DFT results

Experimentally, As2O3 (phase not stated) has a band gap of 4.0 eV. HSE gives arsenious oxide (C2, #5) a computed VBM–CBM gap of 4.52 eV.
r²SCAN predicts that lithium copper gold silicide (LiCuAuSi) (F-43m, #216) has a computed VBM–CBM gap of 0.00 eV.
r2SCANh gives CuFeO(PO4) (C2/c, #15) a computed VBM–CBM gap of 2.69 eV.
HSE gives lead mercury fluoride (PbHgF3) (C2/m, #12) a computed VBM–CBM gap of 3.39 eV.
HSE gives Ba2SiP4 (I-42d, #122) a computed VBM–CBM gap of 1.53 eV.
HSE predicts that thallium zinc chloride (TlZnCl3) (Cmcm, #63) has a computed VBM–CBM gap of 4.16 eV.
r2SCAN+U+rVV10 gives manganese tin bromide (Mn2SnBr6) (Pnnm, #58) a computed VBM–CBM gap of 3.00 eV.
r²SCAN gives Cu3TaTe3S (R3m) a computed VBM–CBM gap of 1.26 eV.
HSE predicts that barium thorium fluoride (BaThF6) (P-6m2, #187) has a computed VBM–CBM gap of 7.50 eV.
HSE predicts that potassium manganese oxide (KMnO2) (Pmmn, #59) has a computed VBM–CBM gap of 4.06 eV.
When PbTe0.5Se0.5 (alloy, Fm-3m) is measured, the band gap is 0.3 eV (300 K, optical gap). r2SCAN+rVV10 gives ordered PbTe0.5Se0.5 (R-3m, #166) a computed VBM–CBM gap of 0.81 eV.
r²SCAN gives SrScCl5 (P21/c) a computed VBM–CBM gap of 3.81 eV.
r2SCANh predicts that indium hafnium tantalum oxide (In3Hf4Ta3O20) (P-1, #2) has a computed VBM–CBM gap of 5.19 eV.
In experiments on Li3N (P6/mmm), the band gap is 2.2 eV (300 K). HSE gives Li3N (P6/mmm) a computed VBM–CBM gap of 2.00 eV.
r2SCAN+U gives thallium titanium fluoride (Tl2Ti2F9) (P1, #1) a computed VBM–CBM gap of 0.85 eV.
r²SCAN predicts that strontium ferrate(VI) (I41/a, #88) has a computed VBM–CBM gap of 1.54 eV.
HSE gives rubidium potassium arsenide (RbK2As) (Fm-3m, #225) a computed VBM–CBM gap of 1.33 eV.
r2SCAN+U gives calcium yttrium chromium oxide (CaYCrO4) (Pc, #7) a computed VBM–CBM gap of 3.10 eV.
HSE predicts that RbAl2AsO6 (P-31m, #162) has a computed VBM–CBM gap of 5.88 eV.
evGW0 predicts that diiodine tetroxide (Fdd2, #43) has a computed VBM–CBM gap of 3.80 eV.
r²SCAN predicts that lithium beryllium aluminum nitride (LiBe4AlN4) (P2/m, #10) has a computed VBM–CBM gap of 4.94 eV.
r²SCAN predicts that strontium bismuth oxide (Sr6Bi2O9) (P2, #3) has a computed VBM–CBM gap of 3.05 eV.
HSE predicts that lanthanum cadmium platinum oxide (La2CdPtO6) (P21/c, #14) has a computed VBM–CBM gap of 3.31 eV.
r2SCAN+rVV10 predicts that potassium lead chloride (KPbCl3) (Pnma, #62) has a computed VBM–CBM gap of 3.83 eV.